Simulation summary

| Formula | Space group | Case | Method | Formation energy [eV per atom] | measured |
|---|---|---|---|---|---|
| ZrMnB4 (zirconium manganese boride) | #55 | - | r²SCAN | -0.70 | - |
| intermetallic ScTi2Ga4 | #139 | - | r²SCAN | -0.58 | - |
| LuAsP4 | #11 | - | r2SCAN+rVV10 | -0.58 | - |
| MnPt8 | I4/mmm | - | r²SCAN | -0.24 | - |
| glaserite-type Rb3NaRu2O8 | - | - | r²SCAN | -1.48 | - |
| fcc iron monohydride | - | - | r²SCAN | 0.06 | - |
| FeNiSb4 (iron nickel antimonide) | #4 | spin-paired calculation | r²SCAN | -0.02 | - |
| Li2V6O13 (lithium vanadium oxide) | #12 | - | r²SCAN | -2.57 | - |
| AlSiO3(OH) | #14 | - | r2SCAN+rVV10 | -2.72 | - |
| CsCl-type ScRu | - | - | r²SCAN | -0.56 | formation enthalpy -0.461 eV per atom (give or take 0.023, by direct synthesis calorimetry) |
| InSiS3 | #87 | - | r2SCAN+rVV10 | -0.65 | - |
| Sr2OI2 | Ibam | - | r²SCAN | -2.40 | - |